Simulation summary

BaHgAsF (P4/nmm), at 3 GPa / N12-SX / theoretical band gap Eg: 0.00 eV
InGa4Sb2As3 (Imm2) / DFT (PBEsol) / V/N: 26.1 Å^3/atom
Zn2Fe3Ge (zinc iron germanide) (R-3m) / r2SCAN meta-GGA / magnetic moment: 1.08 Bohr magnetons per atom
Ba2LuRuO6 (P4/mmm) / DFT (PBEsol) / theoretical band gap Eg: 0.00 eV
W3Si2 (tungsten silicide) (P4/mbm), on the lattice of Nb3Si2 / DFT (PBEsol) / theoretical band gap Eg: 0.00 eV
pyrochlore bismuth stannate (Fd-3m), +2% uniaxial strain along [110], other dimensions held / DFT (PBEsol) / median of the optical transition energies: 5.769 eV / strain energy: 3.922 meV per atom / uniaxial tensile stress (negative in compression): 4.997 GPa
CV2 (P-3m1), -1% biaxial strain in the (11-20) plane / GFN1-xTB (tight binding) / strain energy: -0.321 meV per atom / half-trace of the in-plane stress tensor (compression negative): -2.442 GPa
AsH3 (arsine) (Ama2) / HSE06+D3(BJ) / V/N: 14.8 Å^3/atom
MgAl2ZrO6 (magnesium aluminum zirconium oxide) (P-3m1) / rigid-ion Morse (force field) / bulk modulus B0: 192 GPa
Hf6AlGa2N3 (hafnium aluminum gallium nitride) (C2/m) / DFT (PBEsol) / formation energy per atom: -1.15 eV per atom
V6CrGe (vanadium chromium germanide) (Pm-3), at 6 GPa / r2SCAN-L / mean density of states in a window of roughly ±0.2 eV centred on EF: 0.811 states/eV per atom
intermetallic Mn2ZnGa (I4/mmm) / DFT (PBEsol) / theoretical density: 8.120 g cm⁻³ / mean NN distance: 2.514 Å / a-axis lattice constant: 3.555 Å / length of lattice vector c: 15.85 Å / average distance from the Mn site to its 12 nearest neighbors: 2.582 Å
TiSHCl (R3m), -1.6% biaxial strain in the (0001) plane / rVV10 / V/N: 14.7 Å^3/atom
intermetallic In2Rh (I4/mcm) / OFR2 / theoretical band gap Eg: 0.00 eV
Ca4Zr3O10 (I4/mmm), at 4 GPa / PET-OMat-S (machine-learned potential) / V/N: 14.0 Å^3/atom
intermetallic NiCuAl2 (Imm2) / DFT-LDA / formation energy per atom: -0.33 eV per atom
tetragonal CHN (I4mm), at 1 GPa / MS-PBEl / theoretical band gap Eg: 7.05 eV
NaH6PO6 (P212121) / N12 / theoretical band gap Eg: 5.80 eV
Cd2HgSe2Te (P3m1) / r2SCAN meta-GGA / a-axis lattice constant: 4.451 Å / length of lattice vector c: 10.88 Å / theoretical density: 6.327 g cm⁻³ / mean NN distance: 2.697 Å
P2TeSeS (C2/m) / PET-OMat-S+D3(BJ) (machine-learned potential) / formation energy per atom: 0.01 eV per atom
orthorhombic GeS (Pnma), +1.8% shear strain between [010] and [001] / rev-vdW-DF2 / reciprocal of the direction-averaged inverse hole effective mass: 0.436 mₑ / median of the optical transition energies: 3.650 eV / strain energy: 0.935 meV per atom / shear stress τ: 0.792 GPa [experiment: unstrained GeS (orthorhombic layered, Pnma): hole mass = 1.59 m_e (along b, 77 K, ARPES)]
CdSn3S3Se (R3m), on the lattice of CdPb3S3Se / WC / theoretical band gap Eg: 0.60 eV
intermetallic NiRuCu3 (Imm2) / SevenNet-l3i5 (machine-learned potential) / lowest Γ-point phonon frequency excluding acoustic modes (imaginary reported as negative): 70.47 cm-1
Hf4BC3 (Pm-3m) / HSE06 hybrid DFT / mean density of states in a window of roughly ±0.2 eV centred on EF: 0.197 states/eV per atom